At the r2SCAN+rVV10 level, Pb7GdTh8SeCl47 in P1 shows a density of 4.82 g/cm³, an energy above competing phases of 66 meV/atom and a cohesive energy of 4.36 eV/atom.
According to DFT (r2SCAN), a V_Pt (q = 0) center in Pt8Al in Cmmm (Pt-rich chemical potentials) has a formation energy of 0.40 eV.
At the DFT (r2SCAN) level, LiCo2Al in I4/mmm shows a shear modulus of 70 GPa and a Young's modulus of 176 GPa.
At the r2SCAN+rVV10 level, Hf4Nb8TlSi12Sb8Te4 in Cm shows a density of 7.63 g/cm³, a cohesive energy of 5.26 eV/atom and a states at Fermi level of 0.24 per eV per atom.
According to DFT (r2SCAN), pyrochlore Lu2Mn2O7 has a volume of 10.7 Å³ per atom.
According to r2SCAN+rVV10, Nb2PdS4 in R-3m has a volume of 18.5 Å³ per atom.
At the r2SCAN+U level, NbWO5 in C2/m shows a volume of 13.8 Å³ per atom.
According to hybrid DFT (HSE06), CuZnAl2GeSi2BN8 in P2 has a net magnetic moment of 0.00 μB per atom.
According to DFT (r2SCAN), MnSi in P4/mmm has a net magnetic moment of 0.00 μB per atom. Experiment gives MnSi (cubic B20, P213) a saturation moment per atom of 0.2 μB (single crystal, SQUID magnetometry).
At the DFT (r2SCAN) level, the (100) face of Rh2Ir2Si3Sb in P21/c (remark: on (100), O next to Sb, H to Rh) shows a barrier to splitting gaseous H2O in r2SCAN of 1.08 eV, a barrier to splitting adsorbed H2O in r2SCAN of 1.26 eV, a transition-state energy for splitting H2O in r2SCAN of 1.08 eV and an energy of H2O's fragments side by side in r2SCAN of 0.14 eV.
At the DFT (r2SCAN) level, Ca2HfO3 in P63/mmc shows a net magnetic moment of 0.00 μB per atom.
According to the study of adsorption in HSE06 (starting from r2SCAN's structures), the (0001) face of Hf4In3C2 in P3m1 has an adsorption energy of H by HSE06 of -0.96 eV.
According to DFT (r2SCAN), AgCu3O4 in Pmmm (remark: the magnetic order is undecided) has a largest atomic moment of 0.47 μB, a magnetisation of 0.00 T, a size of the spin polarisation at Fermi level of 0.00 % and a lead of parallel spins over the best other order of -14 meV per magnetic atom.
According to DFT (r2SCAN), NaAl7ON7H in C2/m has a bulk modulus of 140 GPa.
According to DFT (r2SCAN), the (012) face of Y2AlN3 in Pnma has a surface energy of 1.45 J/m².
According to DFT (r2SCAN), Ba2Sr2Ca2H7Cl4F in Pmm2 has a density of 3.42 g/cm³, an energy above competing phases of 40 meV/atom and a cohesive energy of 3.61 eV/atom.